First-principles data

Q: What does r²SCAN+rVV10 give for CuNa2CsO2 (space group I4/mmm)?
A: The net magnetic moment is 0.0 μB per atom.

Q: What does r2SCAN give for Zr5CuBi3 (space group P63/mcm)?
A: The density is 9.66 g/cm³, the energy above competing phases is -68 meV/atom, the cohesive energy is 4.84 eV/atom and the states at Fermi level is 0.50 per eV per atom.

Task: estimate the r²SCAN+rVV10 result for chalcopyrite silver indium telluride.
Answer: volume 33 Å³ per atom
When it is measured, the volume is 33.02 Å³/atom (diffraction).

Q: What does r²SCAN+rVV10 give for Zr2Sc3KCs2S10 (space group Cm)?
A: The lowest optical vibration at Γ is 46 cm⁻¹ and the highest vibration at Γ, with the longitudinal shift is 377 cm⁻¹.

Q: What does HSE06 give for GaAuRb2F6 (space group I4/mmm)?
A: The computed band gap is 3.8 eV.

Task: estimate the PBEsol result for AgPt7 (space group Fm-3m).
Answer: logarithmic mean energy of the phonons that couple 11.7 meV, London penetration depth without defects 32 nm, coherence length without defects 1957 nm and product of λ and the phonons' mean square energy 69 meV²

Task: estimate the r²SCAN+rVV10 result for CdTl4Te3 (space group I4/mcm).
Answer: formation energy -0.3 eV per atom

Task: estimate the r2SCAN result for MgCd7O8 (space group P3m1).
Answer: volume 16 Å³ per atom

Q: What does r2SCAN give for AcCuSb2 (space group P4/nmm)?
A: The resistivity at 300 K is 66 μΩ cm.

Task: estimate the r2SCAN result for Na2ZrB2O6 (space group R-3).
Answer: density 3.43 g/cm³, energy above competing phases -10 meV/atom and cohesive energy 6.19 eV/atom

Q: What does r2SCAN give for ZrBaO2F2 (space group Cmc2_1)?
A: The computed band gap is 4.6 eV.

Q: What does r2SCAN give for PaTlO4 (space group P4/nbm)?
A: The volume is 13 Å³ per atom.

Task: estimate the phonons alone in r²SCAN, at 300 K result for PtRhMgSc (space group P4/nmm).
Answer: mean free path of electrons at 300 K in r2SCAN 24.3 nm

Task: estimate the DD-RSH-CAM with spin-orbit coupling result for LaCsO2 (space group P6_3/mmc).
Answer: computed band gap 5.5 eV

Task: estimate the r2SCAN result for HgLa2O2Se2 (space group P4_2/nmc).
Answer: volume 22 Å³ per atom

Task: estimate the r²SCAN+rVV10 result for V2Tl8O9 (space group P-3).
Answer: volume 22 Å³ per atom